When zinc-blende BeS in F-43m is calculated with r²SCAN, the mean linear thermal expansion at 300 K in the full quasi-harmonic approximation by r2SCAN is 6.8 10⁻⁶/K and the share of the other modes' expansion at 300 K that stiffening modes cancel, by r2SCAN is 0.0 %.
When BaTb2MgO5 in Pnma is calculated with r²SCAN, the mean linear thermal expansion at 300 K in the full quasi-harmonic approximation by r2SCAN is 10.7 10⁻⁶/K and the share of the positive part of the expansion at 300 K that modes with a negative Grüneisen parameter cancel, by r2SCAN is 0.0 %.
We ran r²SCAN on SmNbO4 in P2_1/c and found that its mean linear thermal expansion at 300 K in the full quasi-harmonic approximation by r2SCAN is 8.7 10⁻⁶/K and its share of the positive part of the expansion at 300 K that modes with a negative Grüneisen parameter cancel, by r2SCAN is 0.0 %.
We ran r2SCAN, fully quasi-harmonic on chalcopyrite LiInS2 in I-42d and found that its mean linear thermal expansion at 300 K in the full quasi-harmonic approximation by r2SCAN is 10.7 10⁻⁶/K. Experimentally, LiInS2 (orthorhombic wurtzite-type (beta-NaFeO2 type), Pna21) has a linear thermal expansion coefficient of 6.8 10⁻⁶/K (single crystal, along c, 293 K, absolute interferometric dilatometry).
When EuTe2 in P4/nmm is calculated with r2SCAN+rVV10, the mean linear thermal expansion at 300 K in the full quasi-harmonic approximation by r2SCAN is 23.9 10⁻⁶/K, the share of the positive part of the expansion at 300 K that modes with a negative Grüneisen parameter cancel, by r2SCAN is 0.0 % and the adiabatic warming under pressure at 300 K by r2SCAN with dispersion forces is 13.2 K/GPa.
When YSiB in P-6m2 is calculated with r2SCAN, fully quasi-harmonic, the mean linear thermal expansion at 300 K in the full quasi-harmonic approximation by r2SCAN is 8.6 10⁻⁶/K.
When half-Heusler TaFeSb is calculated with r2SCAN, fully quasi-harmonic, the mean linear thermal expansion at 300 K in the full quasi-harmonic approximation by r2SCAN is 6.5 10⁻⁶/K.
We ran r²SCAN on Zr4Ni4Pb3Bi in P-43m and found that its mean linear thermal expansion at 300 K in the full quasi-harmonic approximation by r2SCAN is 9.9 10⁻⁶/K and its share of the positive part of the expansion at 300 K that modes with a negative Grüneisen parameter cancel, by r2SCAN is 0.0 %.
When Ag2GeO3 in P212121 is calculated with r²SCAN, the mean linear thermal expansion at 300 K in the full quasi-harmonic approximation by r2SCAN is 10.6 10⁻⁶/K, the share of the positive part of the expansion at 300 K that modes with a negative Grüneisen parameter cancel, by r2SCAN is 1 % and the thermal expansion along the least expanding axis at 300 K by r2SCAN is -2.3 10⁻⁶/K.
We ran r²SCAN on BaHo2O4 in Pnma and found that its mean linear thermal expansion at 300 K in the full quasi-harmonic approximation by r2SCAN is 9.7 10⁻⁶/K and its share of the positive part of the expansion at 300 K that modes with a negative Grüneisen parameter cancel, by r2SCAN is 0.0 %.
When TbNbO4 in C2/c is calculated with r²SCAN, the mean linear thermal expansion at 300 K in the full quasi-harmonic approximation by r2SCAN is 10.5 10⁻⁶/K and the share of the positive part of the expansion at 300 K that modes with a negative Grüneisen parameter cancel, by r2SCAN is 0.0 %.
We ran r2SCAN+rVV10, fully quasi-harmonic on Na2CdSnS4 in I-42m and found that its mean linear thermal expansion at 300 K in the full quasi-harmonic approximation by r2SCAN is 42.5 10⁻⁶/K.